MACE-MPA-0 (machine-learned potential) gives neutral antisite indium on the antimony sublattice in ordered In₀.₅Al₀.₅Sb in P4̄m2 (relative to the pure elements, supercell of 32 atoms) a defect formation enthalpy ΔHf of 1.14 eV.
r2SCAN+D3(BJ) predicts that SiO₂(100) surface in P2₁ (4.3 Å thick film) (remark: doubtful: it includes the strain energy of another functional's geometry) has a surface energy σ of 0.73 J m-2. In the lab, SiO2 (amorphous) shows a mean surface energy of 0.26 J/m² (296 K, total surface energy, anhydrous, heat of solution).
LDA predicts that a (0001) film of Si3N4 (about 7 Å thick, with As for the outermost N) has a theoretical VBM–CBM gap of 1.18 eV.
PBE predicts that orthorhombic LaScO₃(100) surface in Pnma (11.5 Å thick film) has an ionisation energy of 5.44 eV.
PBE predicts that a neutral magnesium monovacancy in ordered Mg₀.₅Cd₀.₅Te in P3m1 (calculated in a cell of 36 atoms) has a theoretical largest gap near EF of 1.462 eV and a theoretical gap between the highest occupied and lowest unoccupied levels of 0.000 eV.
HSE06@PBE predicts that the (001) surface of galena (PbS) in Fm-3m (17.7 Å film) has an electron affinity χ of 3.26 eV. Experiment gives PbS (Fm-3m) an electron affinity of 4.6 eV (300 K).
PBE predicts that ordered Si₀.₂₅Ge₀.₇₅O₂ in P3 has a hole effective mass (harmonic mean over directions) of 2.369 m_0.
PBEsol gives gallium incorporated on the gold sublattice in L12 AuAg₃ (substitution level 1/8) a density of states within about 0.4 eV of the Fermi energy of 0.275 states/eV per atom.
PBEsol gives ordered Ga₁.₅Al₀.₅O₃ in R3 a stiffness matrix element C44 of 92.17 GPa, an isotropic Poisson ratio (VRH) of 0.295, an aggregate compressional wave velocity VP of 7.921 km s⁻¹, a transverse acoustic velocity vT in polycrystalline form of 4.273 km s⁻¹ and a θD from elastic constants of 672.6 K.
rSCAN predicts that the Ta-Al compound Ta₃Al₅ in P4/mmm has a density of states within about 0.4 eV of the Fermi energy of 0.391 states/eV per atom.
r²SCAN predicts that Ge₂SiC(112̄0) surface in P3m1 (5.3 Å thick film) has an electron affinity χ of 4.84 eV.
LDA predicts that the (010) surface plane of FeNiB₂ (iron nickel boride) in Pmn2₁ (10.1 Å thick film) (remark: doubtful) has a theoretical VBM–CBM gap of 0.00 eV.
r2SCAN+D3(BJ)-ATM gives a (010) film of Hg₂ZnTe₃ (mercury zinc telluride) (approx. thickness: 13 Å, orientation: {110} (parent cubic basis)) an electron affinity χ of 4.09 eV.
LDA gives the (100) surface plane of BaZrGe₂ (barium zirconium germanide) in Pmn2₁ (5.8 Å thick film) a surface energy σ of 0.82 J m-2.
PBE gives the (0001) surface plane of Ta-Mo-Co compound Ta₂MoCo₉ in R3̄m (12.3 Å thick film) a workfunction of 4.71 eV.
HSE06 gives ordered Sn₀.₁₂₅Si₀.₈₇₅C in Pm a theoretical largest gap near EF of 2.418 eV and a theoretical gap between the highest occupied and lowest unoccupied levels of 2.418 eV.
PBE predicts that the (010) surface plane of Nb-Pt compound NbPt₂ in Immm (9.9 Å thick film) has a nearest-neighbor distance averaged over all atoms of 2.766 Å, a distance between the top and bottom atomic planes of the slab of 7.966 Å and a smallest interatomic separation of 2.725 Å.
PBEsol predicts that Sc₃InAlGaN₆ in Cm has a volumetric mass density of 5.594 g/cm3, a nearest-neighbor distance averaged over all atoms of 2.151 Å, a lattice parameter a of 16.04 Å, a cell length b of 3.119 Å, a c-axis lattice parameter of 5.420 Å and a conventional unit-cell parameter β of 109.6 degrees.
HSE06 gives a sheet of CdCl₂ (cadmium chloride) a theoretical largest gap near EF of 5.173 eV and a theoretical gap between the highest occupied and lowest unoccupied levels of 5.173 eV.
PBE predicts that the (112̄0) surface plane of Na₂PdC₂ (sodium palladium carbide) in P3̄m1 (8.9 Å thick film) (remark: doubtful: it includes the strain energy of another functional's geometry) has a surface energy σ of 0.41 J m-2.
r²SCAN predicts that substitutional cadmium in In in I4/mmm (substitution level 1/27) has a lattice parameter a of 3.414 Å, a c-axis lattice parameter of 4.470 Å, a mean dopant–neighbour distance over the 12 closest atoms of 3.305 Å and a relative variation of the volume per atom of -0.550 %.
PBE gives the (11-20) surface of GaAlPSb in R3m (4.1 Å film) (remark: doubtful: it includes the strain energy of another functional's geometry) a surface energy σ of 0.53 J m-2.
PBE+D3(BJ) gives ordered Cd₀.₅Zn₀.₅Te(110) surface in I4̄2d (11.1 Å thick film) an electron affinity χ of 3.59 eV.
r²SCAN gives MoWS4 in P-6m2 (under -1% of biaxial strain in the (0001) plane) a theoretical largest gap near EF of 1.079 eV and a theoretical gap between the highest occupied and lowest unoccupied levels of 1.079 eV. When unstrained MoWS4 (alloy, P63/mmc) is measured, the band gap is 1.4 eV (photoluminescence at ambient conditions).